Formula; Space group; System; experiment; Functional; Average volume per atom [Å³ per atom]
CaAt2; P-3m1; -; -; r2SCAN+D3(BJ); 43
AuGa7; #225; -; -; HSE12; 18
Al3AuMg2; #166; -; -; vdW-DF-cx; 18
Ni2PtSi2; #127; -; -; PBEsol; 12
CuSi2Ti; #129; -; -; MS-B86bl; 14
cristobalite O2Si; #92; -; volume = 14.36 Å³/atom (301 K, diffraction); r2SCAN-L; 14
Ba2HfSe4; #139; +0.5% (001) biaxial strain; -; mBEEF; 32
Ag2Br4Pb; #12; +1.5% (010) biaxial strain; -; MACE-MPA-0 (machine-learned potential); 36